Computed values

| formula | space group | case | method | remark | volume [Å³ per atom] | lab value |
|---|---|---|---|---|---|---|
| CaWO4 | I41/a, No. 88 | - | PBE | - | 13.6 | volume 13.03 Å³/atom (diffraction) |
| TiNb7N8 | Pmmm | - | PBEsol | - | 10.4 | - |
| WMo3S8 | Imm2, No. 44 | - | GFN1-xTB (tight binding) | doubtful: it relaxed to a cell whose proportions differ from the given one's by over 8% | 17.6 | - |
| HfN | P63/mmc, No. 194 | under 10 GPa | PET-OMAD-S (machine-learned potential) | - | 10.9 | HfN (Fm-3m) at ambient pressure: volume 11.53 Å³/atom (diffraction) |
| Hf2Zr3N5 | R-3m, No. 166 | under uniaxial strain of +1% in the [010] direction | PBE | - | 12.0 | - |
| Pb | Fm-3m, No. 225 | under 1 GPa | MEAM (force field) | - | 29.7 | Pb (Fm-3m) at ambient pressure: volume 30.33 Å³/atom (diffraction) |
| Li2Ca2Mg2O5 | P-3m1, No. 164 | - | PET-MAD-S 1.6 (machine-learned potential) | - | 10.5 | - |
| bcc Ti | - | - | optB88-vdW | - | 16.9 | volume 17.68 Å³/atom (298 K, diffraction) |
| MgIn2GeO6 | P-6m2, No. 187 | - | PBEsol | - | 11.9 | - |
| ScInGa2O6 | P-3m1, No. 164 | ε_biax = -1% in the (10-10) plane | MACE-MPA-0+D3(BJ) (machine-learned potential) | - | 11.4 | - |
| HfTiW2Si4 | Pm, No. 6 | - | PBEsol | - | 14.7 | - |
| α-Mg | - | under 0.5 GPa | r2SCAN | - | 22.2 | Mg (P63/mmc) at ambient pressure: volume 23.79 Å³/atom (diffraction) |